Measurements on Y2C (R-3m) find a volume of 22.71 Å³/atom (diffraction). Calculations on Y2C electride (space group R-3m) with r²SCAN+rVV10 yield a volume of 22.9 Å³ per atom. Measurements on SrH2 (Pnma) find a volume of 14.93 Å³/atom (293 K, diffraction). With OFR2, we obtain for cotunnite-type SrH2 (space group Pnma) a volume of 14.4 Å³ per atom. In experiments on Ta5Si3 (I4/mcm), the volume is 15.44 Å³/atom (diffraction). Calculations on α-Ta₅Si₃ (space group No. 140) with DFT-PBE yield a volume of 16.0 Å³ per atom. In the lab, ZrO2 (Fm-3m) shows a volume of 10.99 Å³/atom (diffraction). Calculations on cubic ZrO₂ with optB88-vdW yield a volume of 11.1 Å³ per atom. Measurements on InRbS2 (C2/c) find a volume of 29.33 Å³/atom (diffraction). Calculations on InRbS₂ (space group No. 15) with rVV10 yield a volume of 30.2 Å³ per atom. Calculations on ZrSeS (space group No. 156) with vdW-DF3-opt2 yield a volume of 23.6 Å³ per atom. When V4GaSe8 (F-43m) is measured, the volume is 20.02 Å³/atom (diffraction). Calculations on lacunar spinel V₄GaSe₈ (space group No. 216) with HSE06+D3 yield a volume of 19.9 Å³ per atom. With HSEsol, we obtain for Co2FeSi (space group Fm-3m) a volume of 10.8 Å³ per atom. As measured, Ba2V4Te3O18 (C2/c) has a volume of 15.09 Å³/atom (293 K, diffraction). Calculations on Ba2V4Te3O18 (space group C2/c) with r²SCAN+D3 yield a volume of 14.9 Å³ per atom. When Ni13Nd3B2 (P6/mmm) is measured, the volume is 13.14 Å³/atom (diffraction). With LAK, we obtain for Ni₁₃Nd₃B₂ (space group No. 191) a volume of 13.9 Å³ per atom. With r²SCAN+D4, we obtain for perovskite KNiF3 (space group Pm-3m) a volume of 12.8 Å³ per atom. As measured, In2MgS4 (Fd-3m) has a volume of 21.80 Å³/atom (diffraction). With HSE06+D3, we obtain for inverse spinel In₂MgS₄ (space group No. 74) a volume of 21.4 Å³ per atom. Measurements on SbSeI (Pnma) find a volume of 31.15 Å³/atom (diffraction). With RPBE, we obtain for SbSeI (space group No. 62) (remark: it relaxed far from the starting structure) a volume of 51.1 Å³ per atom. In the lab, RbBr (Fm-3m) shows a volume of 40.65 Å³/atom (diffraction). Calculations on NaCl-type RbBr with optB88-vdW yield a volume of 40.4 Å³ per atom. In the lab, Tm (P63/mmc) shows a volume of 30.27 Å³/atom (diffraction). With rev-vdW-DF2, we obtain for hcp Tm a volume of 29.2 Å³ per atom. As measured, WCa3O6 (P21/c) has a volume of 12.91 Å³/atom (diffraction). Calculations on double perovskite WCa₃O₆ with DFT-r2SCAN yield a volume of 12.8 Å³ per atom. Experimentally, CaMgSi2O6 (C2/c) has a volume of 10.98 Å³/atom (diffraction). Calculations on diopside (CaMgSi2O6) (space group C2/c) with MS2 yield a volume of 11.0 Å³ per atom. Experiment gives VAlTe2O8 (P21/c) a volume of 13.05 Å³/atom (298 K, diffraction). Calculations on VAlTe₂O₈ (space group No. 14) with optB88-vdW yield a volume of 13.0 Å³ per atom. In experiments on Pd3Y (Pm-3m), the volume is 16.74 Å³/atom (diffraction). With DFT-r2SCAN, we obtain for AuCu3-type Pd₃Y a volume of 17.2 Å³ per atom. Experimentally, MgSr2Si2O7 (P-421m) has a volume of 13.81 Å³/atom (293 K, diffraction). With AM05, we obtain for melilite-type MgSr₂Si₂O₇ a volume of 13.9 Å³ per atom. Measurements on CrB (Cmcm) find a volume of 8.55 Å³/atom (diffraction). Calculations on CrB (space group No. 63) with vdW-DF2 yield a volume of 8.7 Å³ per atom. In the lab, CsH (Fm-3m) shows a volume of 32.40 Å³/atom (diffraction). With DFT-PBE, we obtain for rock-salt CsH (space group Fm-3m) a volume of 33.3 Å³ per atom. In the lab, Sb2O3 (Fd-3m) shows a volume of 17.17 Å³/atom (diffraction). With MACE-MPA-0 (a learned potential that was trained on PBE), at its own relaxed structure and not DFT's, we obtain for Sb₂O₃ (space group No. 227) a volume of 20.0 Å³ per atom. As measured, Rb3Sb2Br9 (P-3m1) has a volume of 37.89 Å³/atom (diffraction). Calculations on Rb₃Sb₂Br₉ (space group No. 164) with vdW-DF2 yield a volume of 39.3 Å³ per atom. As measured, Pb7O7BBr3 (C2/c) has a volume of 21.17 Å³/atom (293 K, diffraction). With DFT-PBEsol, we obtain for Pb₇O₇BBr₃ (space group No. 15) a volume of 21.1 Å³ per atom. With BEEF-vdW, we obtain for AlLa (space group No. 63) a volume of 26.6 Å³ per atom. Calculations on KB₆ (space group No. 221) with MS2 yield a volume of 10.6 Å³ per atom. Calculations on Heusler Pd2HfAl (space group Fm-3m) with DFT-r2SCAN yield a volume of 16.3 Å³ per atom. As measured, MgCO3 (R-3c) has a volume of 9.31 Å³/atom (297 K, diffraction). With DFT-r2SCAN, we obtain for magnesite (MgCO₃) (space group No. 167) a volume of 9.2 Å³ per atom. As measured, Hg3Cs2S4 (Ibam) has a volume of 29.19 Å³/atom (293 K, diffraction). Calculations on Hg₃Cs₂S₄ (space group No. 72) with PBE0 yield a volume of 30.5 Å³ per atom. When CdNa2Ge2S6 (Cc) is measured, the volume is 23.99 Å³/atom (296 K, diffraction). With AM05, we obtain for CdNa₂Ge₂S₆ (space group No. 9) a volume of 24.8 Å³ per atom. When IrZr (Pm-3m) is measured, the volume is 18.26 Å³/atom (diffraction). With PET-OMat (a learned potential that was trained on PBE), at its own relaxed structure and not DFT's, we obtain for CsCl-type IrZr a volume of 18.1 Å³ per atom.